At the DFT-PBEsol level, indium orthovanadate (InVO4) (P-421m) (with the lattice vectors of GaVO4) shows a calculated band gap of 0.76 eV. According to mBJ, cubic caesium lead fluoride (Pm-3m) (-1% strain applied along the [001] axis) has a calculated band gap of 3.90 eV. According to DFT (LDA), gallium orthoborate (GaBO3) (R-3c) (with the lattice vectors of InBO3) has a calculated band gap of 1.54 eV. According to DFT (r2SCAN), Pb2HfTiO6 (lead hafnium titanium oxide) (Pmm2) (biaxially strained by +1% in the (001) plane) has a calculated band gap of 2.71 eV. At the mBJ+SOC level, alpha-caesium tin iodide (Pm-3m) shows a calculated band gap of 0.34 eV. At the DFT-PBEsol level, LiVNBr (P-6m2) (at 6 GPa) shows a calculated band gap of 0.00 eV. At the DFT-PBEsol level, the La-Ni-Al compound La2NiAl8 (P4/mmm) (under +1.12% shear between [001] and [110]) shows a calculated band gap of 0.00 eV. At the GFN1-xTB (tight binding) level, NaAg4Br5 (sodium silver bromide) (C2/m) (biaxially strained by +1.6% in the (001) plane) shows a calculated band gap of 2.07 eV. According to DFT-PBE, La2ScAlO6 (P4/mmm) has a calculated band gap of 2.94 eV. According to DFT (r2SCAN), PbMgFeH6 (lead magnesium iron hydride) (F-43m) (at 16 GPa) has a calculated band gap of 0.64 eV. According to HSE06@PBE, KLi2AuO2 (potassium lithium gold oxide) (Imm2) has a calculated band gap of 2.34 eV. Experimentally, unstrained SiC (4H, P63mc) has a band gap of 3.3 eV. At the GFN1-xTB (tight binding) level, 4H-SiC (P63mc) (+2% biaxial strain in the (11-20) plane, other dimensions held) shows a calculated band gap of 2.32 eV. When MgZn3O4 (alloy, P63mc) is measured, the band gap is 3.83 eV (film, optical absorption). At the PBEsol0 level, MgZn3O4 (magnesium zinc oxide) (P3m1) (uniaxially strained by +4.5% along [0001], zero transverse strain) shows a calculated band gap of 3.35 eV. At the revPBE level, RuNi2Si6 (ruthenium nickel silicide) (P-3m1) shows a calculated band gap of 0.00 eV. According to HSE06@PBE, AlTaO4 (P2/c) has a calculated band gap of 5.44 eV. In the lab, Cu2ZnSnSe4 (kesterite, I-4) shows a band gap of 1.0 eV (approximate value). At the PBE+D3 level, Cu2ZnSnSe4 (Pmm2) shows a calculated band gap of 0.00 eV.